Calculated properties

Formula  Symmetry  System  Functional  Result  lab value
KAgTe  P6_3/mmc  -  G0W0 with spin-orbit coupling  theoretical band gap 1.47 eV  -
LiHg3  P6_3/mmc  -  PBEsol  resistivity at 300 K of a square wire 8 nm wide 23.7 μΩ cm  -
CsAg2TaSe4  Ama2  -  r2SCAN+rVV10  energy of formation -0.80 eV/atom  -
LuPt2Si  Pnma  -  r²SCAN  bulk modulus 170 GPa  -
KZnSb  P6_3/mmc  -  r2SCAN+rVV10  density 4.12 g/cm³; energy above competing phases -99 meV/atom; cohesive energy 2.30 eV/atom  -
L12 TiAl3  Pm-3m  -  PBEsol, Reuss's bound at 300 K  Reuss bulk modulus at 300 K by PBEsol 107 GPa  TiAl3 (I4/mmm): bulk modulus 97 GPa (ultrasonic pulse echo)
Cs2HfF6  P-3m1  -  r2SCAN+rVV10  static permittivity 6.7  -
ZrBeB  P-6m2  -  r²SCAN  lowest optical vibration at Γ 322 cm⁻¹; highest vibration at Γ, without the longitudinal shift 689 cm⁻¹  -
A15 Mo3Al  -  -  isotropic Eliashberg theory in PBEsol  superconducting temperature by isotropic Eliashberg theory 0.0 K  superconducting temperature 0.58 K
BaZnIn3  I4mm  -  r²SCAN  energy of formation -0.48 eV/atom  -
Hf2TlC MAX phase  -  -  PBEsol  rise of the phonon-limited resistivity with temperature at 300 K 0.38 % per K  -
CsScO2  Fd-3m  -  r²SCAN  net moment 0.00 μB/atom  -
Ba2LaNbO6  C2/m  -  r²SCAN  highest vibration at Γ, without the longitudinal shift 764 cm⁻¹; strongest Raman line between 120 and 400 cm⁻¹ 379 cm⁻¹; scattering efficiency of the strongest Raman line between 120 and 400 cm⁻¹ 59.9 10⁻⁹ per cm and steradian; scattering efficiency of all the Raman lines between 120 and 400 cm⁻¹, longitudinal ones aside 152.3 10⁻⁹ per cm and steradian; share of the strongest Raman line between 120 and 400 cm⁻¹ in the spectrum's area 10 %  -
elpasolite Cs2NaLuCl6  -  -  PBEsol  energy of formation -2.19 eV/atom  formation enthalpy -2390 kJ/mol (ideal cryolite (elpasolite), cubic, single crystal, 298 K, solution calorimetry with thermochemical cycle)
Mg3Cd  P6_3/mmc  -  r²SCAN  spin polarisation of the current, negative for the minority spin 0.0 %  -
Zr2TlC MAX phase  -  -  phonons alone in PBEsol, at 300 K  mean free path of electrons at 300 K 15.9 nm  -
K3BiF6  Fm-3m  -  r²SCAN  net moment 0.00 μB/atom  -
HfBeSi  P63/mmc  -  r²SCAN  density 8.52 g/cm³; energy above competing phases -89 meV/atom; cohesive energy 5.63 eV/atom; states at Fermi level 0.12 per eV per atom  -
orthorhombic PtSi  Pnma  -  r²SCAN  net moment 0.00 μB/atom  -
NaInSe2  R-3m  -  r²SCAN  net moment 0.00 μB/atom  -
KInSe2  R-3m  -  r²SCAN  energy of formation -1.06 eV/atom  -
Th2CN  R-3m  -  linear response in PBEsol  electron-phonon coupling λ 0.52  -
PtHg  R-3m  -  r²SCAN  net moment 0.00 μB/atom  -
chalcopyrite BeSnAs2  I-42d  gap: HSE06, wavelength: 1550, thickness: 500  an independent-particle absorption spectrum (r2SCAN, shifted to HSE06's gap)  theoretical height of the onset of absorption above the band gap 0.48 eV; refractive index at 1550 nm 3.36; birefringence at 1550 nm 0.160  -
β-K2CO3  C2/c  -  HSE06  theoretical least direct gap 5.52 eV; density 2.38 g/cm³  K2CO3 (P21/c): density 2.42 g/cm³ (293 to 298 K)
NaInO2  R-3m  -  HSE06  theoretical band gap 3.59 eV  band gap 3.9 eV (rhombohedral delafossite, powder, diffuse reflectance spectroscopy)
ScAu2Al  Fm-3m  -  PBEsol, fully quasi-harmonic  mean linear thermal expansion at 300 K in the full quasi-harmonic approximation by PBEsol 18.7 10⁻⁶/K  -
NaSbSe2  C2/c  start: r²SCAN  G0W0@r2SCAN  least direct gap by G0W0 from r2SCAN 1.23 eV; excess of the least direct gap over the band gap by G0W0 from r2SCAN 0.06 eV  NaSbSe2 (Fm-3m): band gap 1.3 eV (298 K, approximate)
Cs3AlF6  Fm-3m  -  PBE0  energy of formation -3.27 eV/atom  -
A15 Nb3Al  Pm-3n  -  r²SCAN  net moment 0.00 μB/atom  -
Ta4FeSi  P4/mcc  -  r²SCAN  density 13.99 g/cm³; energy above competing phases 43 meV/atom; cohesive energy 7.17 eV/atom; states at Fermi level 0.69 per eV per atom  -
K3CoF6  Fm-3m  gap: own, wavelength: 589, thickness: 500  r²SCAN  theoretical height of the onset of absorption above the band gap 2.84 eV; theoretical Kane energy of the transition across the least direct gap 0.00 eV; spread of the onset of absorption between polarisations 0.00 eV; absorption coefficient at 589 nm 0.00 per μm; limiting solar efficiency of a film 500 nm thick 0.4 %; refractive index at 589 nm 1.55  -